Simulation summary

Q: What does DFT-HSE06 give for TiV2NbO8 in Cmmm, No. 65?
A: The largest spin moment on one atom is 1.162 μB.

Q: What does TPSS give for VHf2NbO8 in I-4?
A: The largest spin moment on one atom is 1.766 μB.

Q: What does PBE+U give for CrBO3 in R-3c?
A: The largest spin moment on one atom is 2.970 μB.

Task: estimate the PBE+U result for Na5FeF8 in R-3m, No. 166.
Answer: largest spin moment on one atom 4.430 μB

Task: estimate the PBE+U result for Ca2Mn3O5 in Cmmm, No. 65.
Answer: largest spin moment on one atom 4.480 μB

Task: estimate the DFT-r2SCAN result for Cu2Fe2Nb2O9 in P-3c1, No. 165.
Answer: largest spin moment on one atom 3.990 μB

Task: estimate the PBE+U result for Sr3PbV2O9 in P-62c, No. 190.
Answer: largest spin moment on one atom 0.000 μB

Task: estimate the HSE03 result for fluorite PrO2 in Fm-3m, No. 225.
Answer: largest spin moment on one atom 1.277 μB
When it is measured, the ordered moment is 0.6 μB (for Pr, low temperature, approximate value).

Task: estimate the PBE+U result for La2FeAlO6 in Fm-3m (at 12 GPa).
Answer: largest spin moment on one atom 4.306 μB

Q: What does revPBE give for AgCrS2 in R3m (-4.5% biaxial strain in the (0001) plane)?
A: The largest spin moment on one atom is 2.621 μB.
Experiment gives AgCrS2 (R3m) an ordered moment of 2.66 μB (for Cr, at 1.5 K, by neutron diffraction, on a powder).

Q: What does DFT-r2SCAN give for Ni3SeO6 in R3, No. 146 (remark: not the ground state)?
A: The largest spin moment on one atom is 1.648 μB.

Q: What does PBEsol0 give for Bi2FeAlO6 in R3, No. 146 (remark: not the ground state)?
A: The largest spin moment on one atom is 4.191 μB.

Q: What does DFT-HSE06 give for C2/c clinoferrosilite (ferrous metasilicate) (ferromagnetic configuration)?
A: The largest spin moment on one atom is 3.388 μB.

Q: What does DFT (LDA) give for Mn2PtPd in Pmmm, No. 47?
A: The largest spin moment on one atom is 3.343 μB.
Experiment gives Mn2PtPd (alloy, P4/mmm) an ordered moment of 4.09 μB (for Mn, 296 K, neutron powder diffraction).

Q: What does PBE+U give for Mn3FeF8 in P2/m, No. 10?
A: The largest spin moment on one atom is 4.664 μB.

Task: estimate the PBE+U result for Ag2CrOF4 in Cmc21, No. 36.
Answer: largest spin moment on one atom 2.610 μB